C2H12B2N2 (P21/c): theory against experiment

Volume: calculated: BEEF-vdW 8.23 Å³/atom; r2SCAN+rVV10 7.124 Å³/atom; PET-MAD-S 1.6+D3(BJ) (machine-learned potential) 7.275 Å³/atom; rVV10 7.229 Å³/atom; r2SCAN+D4+SOC 7.228 Å³/atom; LDA 6.481 Å³/atom; PET-OMAD-S+D3(BJ) (machine-learned potential) 6.852 Å³/atom; r2SCAN+D3(BJ) 7.154 Å³/atom | experiment: 7.55 Å³/atom (100 K, diffraction)